Computed values

Na₂CdSn (P6₃/mmc); r²SCAN; lattice constant a 5.000 Å; lattice constant c 10.063 Å [lab value: a = 4.99, c = 10.111 Å (diffraction)]
monoclinic hafnium dioxide (P2₁/c), Cᵢ, charge +3, spin 1/2, about C1 symmetry, nucleus: C with 3 O at 1.35 to 1.39 Å and 3 Hf at 2.62 to 2.74 Å, part of the defect and with the most spin; r2SCAN on HSE06 geometries (remark: this charge is never the stable one); net spin on the atom (in its Voronoi cell) 0.602 electrons